Calculated properties

| crystal | symmetry | measured | theory | result |
|---|---|---|---|---|
| KAl3(SO4)2(OH)6 | R-3m | - | r2SCAN | band-gap shift per unit pressure 101 meV/GPa; calculated ∂E<sub>g</sub>/∂(ln V) -5.57 eV; calculated direct band gap deformation potential ∂E<sub>g</sub>,dir/∂ln V -5.43 eV; bulk modulus under hydrostatic loading 55.4 GPa |
| crednerite CuMnO<sub>2</sub> | - | bulk modulus = 116 GPa (monoclinic distorted delafossite, powder, synchrotron XRD in diamond anvil cell) | r2SCAN+U | band-gap shift per unit pressure 9.7 meV/GPa; calculated ∂E<sub>g</sub>/∂(ln V) -1.08 eV; calculated direct band gap deformation potential ∂E<sub>g</sub>,dir/∂ln V -0.88 eV; d ln μ/d ln V of the magnetic moment μ 0.25; bulk modulus under hydrostatic loading 112 GPa |
| RbK3Na2As2 | P3m1, trigonal | - | r2SCAN+rVV10 | band-gap shift per unit pressure 115 meV/GPa; calculated ∂E<sub>g</sub>/∂(ln V) -2.04 eV; calculated direct band gap deformation potential ∂E<sub>g</sub>,dir/∂ln V -2.04 eV; bulk modulus under hydrostatic loading 17.8 GPa |
| BaMgH<sub>4</sub> | Cmcm, No. 63 | - | r2SCAN | band-gap shift per unit pressure -34.7 meV/GPa; calculated ∂E<sub>g</sub>/∂(ln V) 1.27 eV; calculated direct band gap deformation potential ∂E<sub>g</sub>,dir/∂ln V 1.45 eV; bulk modulus under hydrostatic loading 36.6 GPa |
| GeRuSe | Pmn2<sub>1</sub>, No. 31 | - | r2SCAN | band-gap shift per unit pressure 2.9 meV/GPa; calculated ∂E<sub>g</sub>/∂(ln V) -0.39 eV; calculated direct band gap deformation potential ∂E<sub>g</sub>,dir/∂ln V -0.85 eV; bulk modulus under hydrostatic loading 137 GPa |
| InCrWO<sub>6</sub> | P-31c, No. 163 | - | r2SCAN+U | band-gap shift per unit pressure 0.0 meV/GPa; calculated ∂E<sub>g</sub>/∂(ln V) 0.00 eV; calculated direct band gap deformation potential ∂E<sub>g</sub>,dir/∂ln V 0.01 eV; d ln μ/d ln V of the magnetic moment μ 0.12; bulk modulus under hydrostatic loading 179 GPa |
| CuMnP<sub>2</sub>S<sub>6</sub> | C2, No. 5 | - | r2SCAN+rVV10 | band-gap shift per unit pressure -46.0 meV/GPa; calculated ∂E<sub>g</sub>/∂(ln V) 1.20 eV; calculated direct band gap deformation potential ∂E<sub>g</sub>,dir/∂ln V 1.63 eV; d ln μ/d ln V of the magnetic moment μ 0.26; bulk modulus under hydrostatic loading 26.2 GPa |
| BaSrSi | Pnma, No. 62 | - | r2SCAN | band-gap shift per unit pressure -30.7 meV/GPa; calculated ∂E<sub>g</sub>/∂(ln V) 0.73 eV; calculated direct band gap deformation potential ∂E<sub>g</sub>,dir/∂ln V 0.73 eV; bulk modulus under hydrostatic loading 23.7 GPa |